DFT results

Compound & Space group & System & Method & Result & expt. \\
\hline
ScAsRu₂O₆ & C2/m & - & MACE-MPA-0 (machine-learned potential) & mean atomic volume 11.3 Å^3/atom & - \\
Ag4Fe2Sn2Se7S & Pm & at 2 GPa & LDA & magnetic moment per atom 0.00 μB/atom & - \\
Hf₄ZrSe₈Te₂ & P3m1 & - & r²SCAN+rVV10 & mean density of states in a window of roughly ±0.4 eV centred on E_F 0.158 states/eV per atom & - \\
SbOBr & P4/nmm & - & rev-vdW-DF2 & calculated minimum vertical band gap 1.914 eV & - \\
C₁₀H₁₂Br₂CuN₄O₂ & P1̄ & at 1 GPa & r²SCAN+D3(BJ) & lattice parameter a 3.783 Å; unit-cell parameter b 7.254 Å; c lattice constant 11.34 Å; D_calc 2.399 g/cc; average nearest-neighbor distance ⟨d_NN⟩ 1.261 Å; smallest first-neighbour distance of copper 2.006 Å & C10H12Br2CuN4O2 (P-1): a = 3.926, b = 7.471, c = 11.568 Å (single crystal, 123 K, single-crystal X-ray diffraction, on the paper's own axes) \\
Mg₃CdHf₄Pt₆ & Pm & - & PBEsol & mean atomic volume 18.3 Å^3/atom & - \\
YGG (Y₃Ga₅O₁₂) & - & - & SevenNet-0 (machine-learned potential) & polycrystalline longitudinal sound velocity 6.689 km s⁻¹; transverse acoustic velocity v_T in polycrystalline form 3.626 km s⁻¹; Debye temperature from elastic constants 526.1 K & Debye temperature = 585 K (garnet, from elastic constants) \\
ScHf₅N₄ & C2/m & - & PET-OMat-S (machine-learned potential) & bulk modulus B_0 185 GPa & - \\